r²SCAN run on YZr2Ta3W4 intermetallic (P4/mmm) finished: volume = 19.8 Å³ per atom
r2SCAN, with faces that a learned potential relaxed and DFT didn't run on EuMgF4 (europium magnesium fluoride) (Cmc2_1) finished: formation energy of a 5 nm particle, from slabs that a learned potential relaxed and DFT didn't = -3.866 eV per atom
r²SCAN run on BaPt2B2C (I4/mmm) finished: net magnetic moment = 0.00 μB per atom
r²SCAN run on Ti2Nb2CuZn intermetallic (Pmma) finished: energy above competing phases = 49 meV/atom, states at Fermi level = 0.86 per eV per atom
r2SCAN+rVV10 run on SnCs2Br2Cl4 (I4/mmm) finished: formation energy = -1.74 eV per atom
r²SCAN run on MgZn5N4 (magnesium zinc nitride) (Pmmn) finished: net magnetic moment = 0.00 μB per atom
r²SCAN run on ZrV2Ga4 (I4/mmm) finished: density = 7.21 g/cm³, energy above competing phases = -51 meV/atom, cohesive energy = 4.27 eV/atom, states at Fermi level = 0.17 per eV per atom
r²SCAN run on Ir3Se8 (iridium selenide) (R-3) finished: formation energy = -0.35 eV per atom
r²SCAN run on half-Heusler RuZrSb finished: density = 8.29 g/cm³, energy above competing phases = 60 meV/atom, cohesive energy = 5.51 eV/atom, states at Fermi level = 1.32 per eV per atom
r²SCAN run on CaCu2S2 (calcium copper sulfide) (P4_2/m) finished: formation energy = -1.06 eV per atom
r²SCAN run on ThTa9 (P4/nmm) finished: volume = 19.4 Å³ per atom
r²SCAN run on LaSnSb2 (lanthanum tin antimonide) (P4/nmm) finished: formation energy = -0.64 eV per atom
LDA run on Rb2SrHgF6 (rubidium strontium mercury fluoride) (P2_1/c) finished: volume = 17.8 Å³ per atom
Our DFT code (r2SCAN) run on beryllium-doped BAs with a dopant concentration of 10^18.75 cm⁻³, grown at 900 °C with anion share 1 and a hydrogen partial pressure of 10^0 bar finished: log10 of the holes per cm³ = 18.75, supersaturation = -0.358 eV
r²SCAN run on Y2Ru2Al intermetallic (I4/mmm), (001) face finished: surface energy = 0.65 J/m²
Our DFT code (PBE-D4) run on Be-ZIF with H at the 2-, 4- and 5-positions of the linker finished: density = 0.767 g/cm³, largest sphere that fits = 11.1 Å
r2SCAN+rVV10 run on Sr3Sn4S7 (strontium tin sulfide) (Cm) finished: formation energy = -1.32 eV per atom
RPBE run on V3AsN (Cmcm), compare: mixture finished: volume in RPBE = 12.25 Å³ per atom, formation energy in RPBE = -0.654 eV per atom, largest moment on an atom in RPBE = 0.00 μB
r2SCAN+rVV10 run on Cs2Sn2O3 (cesium tin oxide) (I2_13) finished: volume = 25.2 Å³ per atom [expt.: Cs2Sn2O3 (Pnma): volume 26.63 Å³/atom (diffraction)]
r²SCAN run on ZrIrSn intermetallic (F-43m) finished: density = 10.37 g/cm³, energy above competing phases = 14 meV/atom, cohesive energy = 6.18 eV/atom, states at Fermi level = 1.59 per eV per atom
r2SCAN+rVV10 run on LaSnTe3 (P4/nmm) finished: formation energy = -1.07 eV per atom
r2SCAN+rVV10 run on BaCN2 (Pnnm) finished: density = 3.86 g/cm³, energy above competing phases = 25 meV/atom, cohesive energy = 5.85 eV/atom [expt.: BaCN2 (orthorhombic, Pn21a or Pnma): density 3.11 g/cm³ (single crystal, X-ray density, X-ray diffraction)]
VASP (PBE, rigid bands) run on H|Si1Ge1|CN at −1.5% strain with 20×10¹² electrons per cm² finished: Stark shift of the gap = -78 meV, capacitance-equivalent thickness = 1.66 nm
r²SCAN run on CoCu2Al7 intermetallic (P4/mnc) finished: net magnetic moment = 0.00 μB per atom
r²SCAN run on Sr3PO4N (Cc) finished: density = 4.82 g/cm³, energy above competing phases = 21 meV/atom, cohesive energy = 5.46 eV/atom
VASP (PBE) run on 1.6-micron-thick Al2Ga2As3P with 1E15/cm³ doping finished: breakdown voltage = 58.8 V, log10 of the tunnelling current at breakdown = -16.3 A/cm², electrons' ionisation threshold = 2.55 eV
learned potential, on a structure that it relaxed and DFT didn't run on CaPb2 intermetallic (I4_1/amd), (001) face finished: adsorption energy of H by a learned potential, which relaxed the structure = 0.24 eV, adsorption energy of N by a learned potential, which relaxed the structure = 0.70 eV, adsorption energy of H less that of N by a learned potential, which relaxed the structure = -0.46 eV
r2SCAN+rVV10 run on MgBr2 (P-3m1) finished: density = 3.85 g/cm³, cohesive energy = 3.30 eV/atom [expt.: density 3.72 g/cm³ (trigonal), cohesive energy 3.12 eV per atom (heats of formation)]
learned potential, on a structure that it relaxed and DFT didn't run on ZrAu3 intermetallic (Pmmn), (001) face finished: adsorption energy of C by a learned potential, which relaxed the structure = 2.48 eV, adsorption energy of CO by a learned potential, which relaxed the structure = -1.11 eV, adsorption energy of C less that of CO by a learned potential, which relaxed the structure = 3.59 eV
r2SCAN+rVV10 run on aluminum oxide chloride (AlOCl) (Pmmn) finished: hole self-trapping energy = 0.78 eV, depth of the self-trapped hole's level = 2.43 eV
PBEsol run on Rh/GaP(110) interface with an interlayer of 3 atomic layers of Si finished: log10 of the density of mid-gap states = 13.33 per eV and cm², work of separation = 2.82 J/m²
Our DFT code (r2SCAN) run on 4H polytype of SiC containing 10^18.8 B dopant atoms/cm³ after growth at 2200 °C in a 10^−1 bar hydrogen ambient with anion share 0.9 (remark: hydrogen from H2 or its compound with the anion, whichever gives it the lower chemical potential) finished: log10 of the holes per cm³ = 18.01, acceptor level = 0.165 eV, supersaturation = -0.763 eV